DFT results

According to GGA-PBEsol, MgZn6Se7 (R3m, rhombohedral) has a static permittivity of 9.9.

In experiments on Bi2Se3 (rhombohedral alpha, R-3m), the highest zone-centre phonon is 172 cm⁻¹ (single crystal, Raman spectroscopy). According to GGA-PBEsol, bismuth selenide (P2_1/m, monoclinic) (remark: without LO-TO splitting) has a top optical phonon of 174 cm⁻¹.

At the r2SCAN+D4 level, CdZn4SeTe4 (R3m, rhombohedral) (+2.4% biaxial strain in the (10-10) plane, other dimensions held) shows a theoretical band gap of 0.68 eV.

At the HISS+SOC level, PdAu2Sn4 (R-3m, rhombohedral) shows a theoretical band gap of 0.00 eV.

According to HSE, Ti2PdTe3Se3 (R3, rhombohedral) (remark: doubtful: it includes the strain energy of another functional's geometry) has an energy of formation of -0.82 eV per atom.

At the r²SCAN level, WC-type tantalum carbide (remark: without LO-TO splitting) shows a top optical phonon of 502 cm⁻¹.

According to PET-MAD-S 1.6 (machine-learned potential), ZrTiMoLi (F-43m, cubic) has a longitudinal speed of sound in a polycrystal of 5.117 km/s, a transverse speed of sound in a polycrystal of 2.389 km/s and an elastic Debye temperature of 311.2 K.

According to GGA-PBEsol, Fe2Pd3Cu (P4/mmm, tetragonal) has a density of states within about 0.2 eV of the Fermi level of 0.660 states/eV per atom, a spin polarisation near the Fermi level of -51.14 %, a shear modulus (Hill average) of 74.80 GPa, a Young's modulus (Hill average) of 198.3 GPa, an elastic constant C11 of 303.6 GPa and an elastic constant C12 of 95.61 GPa.

According to DSH, CaZn3Se3Te (R3m, rhombohedral) has a theoretical band gap of 2.34 eV.

According to r²SCAN, MgZn2S2Se (I-4m2, tetragonal) (+2.25% shear strain between [110] and [001]) has an energy relative to the unstrained cell of 1.275 meV/atom and a shear stress of 0.861 GPa.

According to GGA-PBEsol, CoAlRuCu (I4/mmm, tetragonal) has an energy of formation of -0.15 eV per atom.

According to r2SCAN+rVV10, LaAlCN2O2 (P3m1) has a volume of 13.1 Å³ per atom.

At the HSE level, Fe3Ga (Immm, orthorhombic) (+2% uniaxial strain along [010], other dimensions held) shows a lowest optical phonon at the zone centre (negative if imaginary) of 128.9 cm⁻¹.

At the GGA-PBEsol level, KNbS3 (R-3, rhombohedral) shows a bulk modulus of 27 GPa.

At the GGA-PBEsol level, MgCdSe2 (P-4m2) shows a static permittivity of 8.9.

At the r2SCAN+rVV10 level, titanium trisulfide (Cmcm, orthorhombic) (+0.75% biaxial strain in the (010) plane) shows an energy relative to the unstrained cell of 1.041 meV/atom and a mean in-plane stress, positive in tension of 1.163 GPa.

At the GGA-PBEsol level, Zr2TaRh (P4/mmm, tetragonal) (on the lattice of Ti2TaRh) shows a density of states within about 0.2 eV of the Fermi level of 0.761 states/eV per atom, a mean Fermi velocity of 4.730 10⁵ m/s, a Drude plasma energy (mean over directions) of 6.170 eV, a Drude plasma energy (in the basal plane) of 6.685 eV, a Drude plasma energy (along c) of 4.983 eV and a resistivity times mean free path, ρλ (mean over directions) of 7.585 10⁻¹⁶ Ω m².

According to PET-OMat-S (machine-learned potential), Rb3TaSeTe3 (R3m, rhombohedral) has an elastic constant C44 of 6.98 GPa, a Poisson's ratio (Hill average) of 0.307, a longitudinal speed of sound in a polycrystal of 2.019 km/s, a transverse speed of sound in a polycrystal of 1.066 km/s and an elastic Debye temperature of 100.6 K.

At the r²SCAN level, Cd3Ga2 (P-3m1, trigonal) shows a lowest optical phonon at the zone centre (negative if imaginary) of 55.70 cm⁻¹.

At the GGA-PBEsol level, NaMoO2 (R-3m, rhombohedral) shows a density of states within about 0.2 eV of the Fermi level of 0.265 states/eV per atom, a mean Fermi velocity of 6.204 10⁵ m/s, a shear modulus (Hill average) of 94.18 GPa, a Young's modulus (Hill average) of 238.0 GPa, an elastic constant C11 of 329.4 GPa and an elastic constant C12 of 110.0 GPa.

At the r²SCAN level, Cu2HgGeSSe3 (Cm, monoclinic) (remark: doubtful: the gap is so narrow that the bands may be crossed or inverted) shows a theoretical band gap of 0.04 eV.

According to DFT-LDA, As2Sb2S3 (R-3m) has a density of states within about 0.2 eV of the Fermi level of 0.110 states/eV per atom.

At the PET-OMAD-S (machine-learned potential) level, BaIn2Te4 (P4/nbm, tetragonal) shows a lowest optical phonon at the zone centre (negative if imaginary) of 31.18 cm⁻¹, a mean lattice thermal conductivity at 300 K of 1.181 W/(m K), a lattice thermal conductivity across the c axis at 300 K of 0.969 W/(m K), a lattice thermal conductivity along the c axis at 300 K of 1.604 W/(m K) and a mean lattice thermal conductivity at 300 K with a single isotope of each element of 1.187 W/(m K).

According to AM05, Ta3W5 (Pmm2, orthorhombic) has an energy of formation of 0.05 eV per atom.

According to r2SCAN-L, TiPt3 (I4/mmm, tetragonal) has an energy of formation of -0.80 eV per atom.

At the PET-OMAD-S (machine-learned potential) level, RbTlO2 (R-3m, rhombohedral) shows an elastic constant C44 of 29.35 GPa, a Poisson's ratio (Hill average) of 0.335, a longitudinal speed of sound in a polycrystal of 3.820 km/s, a transverse speed of sound in a polycrystal of 1.901 km/s and an elastic Debye temperature of 248.9 K.

According to r²SCAN, NaBGeO4 (I-4, tetragonal) has an energy of formation of -2.22 eV per atom.

At the r²SCAN level, Mg2Co3Ga (R-3m, rhombohedral) (+1% biaxial strain in the (0001) plane) shows a density of states within about 0.2 eV of the Fermi level of 0.343 states/eV per atom, a spin polarisation near the Fermi level of -22.11 %, a largest spin moment on one atom of 1.615 μB, an energy relative to the unstrained cell of 2.462 meV/atom and a mean in-plane stress, positive in tension of 2.700 GPa.

At the r²SCAN level, Nb2Pd (I4/mcm) (-2.4% biaxial strain in the (001) plane, other dimensions held) shows a lowest optical phonon at the zone centre (negative if imaginary) of 85.06 cm⁻¹.

According to r²SCAN, YHf2Ir2 (Fmmm) has a volume of 21.7 Å³ per atom.

At the HSE level, SnSi4 (C2/m, monoclinic) shows an energy of formation of 0.09 eV per atom.

Experiment gives BaSi2 (P-3m1) a volume of 25.20 Å³/atom (diffraction). At the r²SCAN level, EuGe2-type barium disilicide shows a volume of 25.5 Å³ per atom.